DFT results

Within DFT-HSE06, Ca2SeI2 (R-3m) is found to have a calculated minimum direct energy gap of 4.55 eV and a bandgap calculated with spin–orbit coupling (SOC) of 3.45 eV.
Mg4Ti5MoO16 (P1) was studied in DFT-HSE06, where its calculated minimum direct energy gap equals 2.21 eV.
Within DFT-HSE06, spinel AgIn5S8 is found to have a calculated minimum direct energy gap of 1.01 eV and a bandgap calculated with spin–orbit coupling (SOC) of 0.94 eV. Experimentally, AgIn5S8 (alloy, Fd-3m) has a band gap of 1.79 eV (300 K, optical absorption edge).
Within DFT-HSE06, La3Au3Bi4 (I-43d) is found to have a calculated minimum direct energy gap of 0.77 eV and a bandgap calculated with spin–orbit coupling (SOC) of 0.46 eV.
Pr2Sn2O7 (Fd-3m) was studied in DFT-HSE06 (remark: 4f levels left out), where its calculated minimum direct energy gap equals 4.45 eV and its bandgap calculated with spin–orbit coupling (SOC) equals 4.44 eV.
Within DFT-HSE06, Tb2Se3 (Pnma) (remark: 4f levels left out) is found to have a calculated minimum direct energy gap of 0.92 eV.
Within DFT-HSE06, MgCd3Te4 (Amm2) is found to have a calculated minimum direct energy gap of 1.90 eV and a bandgap calculated with spin–orbit coupling (SOC) of 1.61 eV.
HgSO4 (Pmn21) was studied in DFT-HSE06, where its calculated minimum direct energy gap equals 3.72 eV and its bandgap calculated with spin–orbit coupling (SOC) equals 3.13 eV. As measured, HgSO4 (Pmn21) has a band gap of 4.13 eV (298 K, UV-Vis-NIR transmittance).